First-principles data

Q: What does hybrid DFT (HSE06) give for a (010)-oriented surface of B4WY (space group Pbam) (outermost layer B, subsurface B and Y, from the bulk band edges)?
A: The CBM depth below vacuum is 4.2 eV.

Q: What does DFT (r2SCAN) give for a (100)-oriented surface of cubic diamond (carbon) (outermost layer C, subsurface C, from the bulk band edges)?
A: The CBM depth below vacuum is 1.7 eV.
Measurements on it find an electron affinity of 0.5 eV ((100) face, photoemission).

Q: What does r2SCAN+rVV10 give for a (10-1)-oriented surface of ZrSe3 (zirconium triselenide) (space group P21/m) (outermost layer half a layer of Se, subsurface Zr, half a layer of Se and Se, from the bulk band edges)?
A: The CBM depth below vacuum is 4.7 eV.

Q: What does hybrid DFT (HSE06) give for a (201)-oriented surface of AlB3CaO7 (space group Cmme) (outermost layer O, subsurface 2 B, half a layer of Ca, 2 O and 2 O, from the bulk band edges)?
A: The CBM depth below vacuum is 0.2 eV.

Q: What does r2SCAN+rVV10 give for a (101)-oriented surface of BaP4Te2 (space group Pnma) (outermost layer half a layer of Te, subsurface Ba, from the bulk band edges)?
A: The CBM depth below vacuum is 3.2 eV.

Task: estimate the r2SCAN+rVV10 result for a (010)-oriented surface of (H3O)Al(H5O2)F5·2H2O (space group Pc) (outermost layer half a layer of H4F2, subsurface 2 H, from the bulk band edges).
Answer: CBM depth below vacuum 1.6 eV

Q: What does r2SCAN+U give for a (100)-oriented surface of CrF4Sr (space group I4/mcm) (outermost layer 2 F, subsurface SrCr, from the bulk band edges)?
A: The CBM depth below vacuum is 2.3 eV.

Q: What does DFT (r2SCAN) give for a (001)-oriented surface of double perovskite IrLa2LiO6 (outermost layer La2O2, subsurface 2 O, from the bulk band edges)?
A: The CBM depth below vacuum is 3.0 eV.

Q: What does DFT (r2SCAN) give for a (10-10)-oriented surface of rhabdophane-type neodymium(III) phosphate (outermost layer 2 O, subsurface 2 O and Nd2P2, from the bulk band edges) (remark: 4f levels left out)?
A: The CBM depth below vacuum is 1.8 eV.

Task: estimate the hybrid DFT (HSE06) result for the (10-1) surface of SrCa2SnTe4 (space group P2/m) (ending in SrCaTe2 over CaSnTe2, from the bulk band edges).
Answer: CBM depth below vacuum 2.1 eV

Q: What does DFT (r2SCAN) give for the (100) surface of Y3Si2O8Cl (space group Pnma) (ending in YO2 over 2 O, from the bulk band edges)?
A: The CBM depth below vacuum is 1.6 eV.

Q: What does hybrid DFT (HSE06) give for a (10-11)-oriented surface of BaMg2Sb2 (space group P-3m1) (outermost layer Mg, subsurface Sb, from the bulk band edges)?
A: The CBM depth below vacuum is 2.6 eV.